At the r2SCAN+U+rVV10 level, thallium iron trichloride (#15) shows an average volume per atom of 24.5 Å³ per atom.
According to r2SCAN+rVV10, C12H6O3 (#15) has an average volume per atom of 9.6 Å³ per atom. In experiments on C12H6O3 (C2/c), the volume is 10.12 Å³/atom (200 K, diffraction).
According to r²SCAN, Ba2PdAg3 (#69) has an average volume per atom of 28.7 Å³ per atom.
According to r2SCAN+rVV10, Rb3SrCu2Cl9 (P-3m1) has an average volume per atom of 26.1 Å³ per atom.